Compound	Space group	Theory	Result	experimental value
Gd2Pd2Tl	P4/mbm	r2SCAN	formation enthalpy -0.79 eV atom⁻¹	-
AgCuS	Pnma	r2SCAN	atomic volume 15.6 Å3/atom	AgCuS (Pmc21): volume = 17.58 Å³/atom (13 K, diffraction)
Eu2TiN3H	Immm	r2SCAN	net magnetization 1.71 μB per atom	-
Rb5I4Br	Amm2	r²SCAN+rVV10	net magnetization 0.00 μB per atom	-
B20 ReSi	-	PBE	G 93 GPa; Young's modulus (Y) 247 GPa	-
ScPS4	P-1	r²SCAN+rVV10	atomic volume 22.0 Å3/atom	-
Hf3GeO8	I-42m	PBE	computed smallest direct gap 4.65 eV	-
KNaTa2O6	R3	r2SCAN	ρ_calc 6.16 g/cc; energy relative to the most stable decomposition products 55 meV per atom; cohesion energy 6.35 eV atom⁻¹	-